Compound & Space group & Case & observed & Method & Remark & Theoretical bandgap energy [eV] \\
\hline
MgZnO2 (magnesium zinc oxide) & P-4m2, No. 115 & - & Mg0.5Zn0.5O (alloy): band gap = 4.5 eV (film, metastable solid solution) & GW (G₀W₀@LDA) & - & 3.94 \\
Mn-Fe-Pt-Ni compound MnFePtNi & Pmmm, No. 47 & uniaxially strained by +1.5% along [001] & - & DFT (PBEsol) & - & 0.00 \\
orthorhombic WP & - & external pressure of 12 GPa & WP (Pnma) at ambient pressure: band gap = 0 eV (a metal, no gap) & r2SCAN+SOC & - & 0.00 \\
GeSiO4 & Cmmm, No. 65 & - & - & GW (G₀W₀@PBE) & - & 5.37 \\
Ca2LaCP & P4mm & +0.75% biaxial strain in the (001) plane & - & DFT (PBEsol) & - & 0.00 \\
antifluorite Na2Se & - & - & - & DFT (r2SCAN) & - & 2.70 \\
ZrSiC2 & P3m1, No. 156 & - & - & hybrid DFT (HSE06) & - & 1.85 \\
HfZr2O6 (hafnium zirconium oxide) & P-3m1, No. 164 & external pressure of 8 GPa & - & optB86b-vdW & - & 3.47 \\
Ge2Si9C & P3m1, No. 156 & - & - & DFT (PBEsol) & - & 0.00 \\
Mg4S2SeTe & P3m1, No. 156 & - & - & DFT (r2SCAN) & - & 1.96 \\
CaPbZr2O6 (calcium lead zirconium oxide) & Pmm2, No. 25 & - & - & hybrid DFT (HSE06) & - & 4.59 \\
ScHf4N5 (scandium hafnium nitride) & I4/m, No. 87 & -3% axial strain along [110] at fixed cross-section & - & DFT (PBEsol) & - & 0.00 \\
AlInSb2 (aluminum indium antimonide) & Ima2, No. 46 & - & - & hybrid DFT (HSE06) & - & 1.46 \\
KHgCl3 (potassium mercury chloride) & Pm-3m, No. 221 & - & - & WC & - & 0.00 \\
In2AlN3 (indium aluminum nitride) & P-3m1, No. 164 & external pressure of 8 GPa & - & r2SCAN+rVV10 & - & 1.98 \\
ZnSnO2 (zinc tin oxide) & P4mm, No. 99 & - & - & DFT (LDA) & - & 1.42 \\
BiSbTe3 & P21/m, No. 11 & - & - & DFT (r2SCAN) & - & 0.28 \\
IrNiSi2 (iridium nickel silicide) & Pmn21, No. 31 & shear strain of +1.5% between the [100] and [001] directions & - & DFT (PBEsol) & - & 0.00 \\
TlCuO (thallium copper oxide) & Pmmm, No. 47 & - & - & DFT (LDA) & - & 0.00 \\
Cu2In2S3Se & C2 & -0.5% biaxial strain in the (001) plane & CuInSe0.5S1.5 (alloy, I-42d): band gap = 1.33 eV (film, 295 K, optical transmission) & PBEsol+D3 & doubtful: the gap is so narrow that the bands may be crossed or inverted & 0.02 \\
HfVCSi & R3m, No. 160 & - & - & r2SCAN+D3(BJ) & - & 0.00 \\
Si3Ge5 & Pm & - & - & DFT (PBE) & - & 0.35 \\
Nd2PtO4 (neodymium platinum oxide) & Cmmm, No. 65 & cell parameters taken from Nd2NiO4 & - & hybrid DFT (HSE06) & - & 0.00 \\
SnSiGe2 & P3m1 & - & - & rev-vdW-DF2 & - & 0.00 \\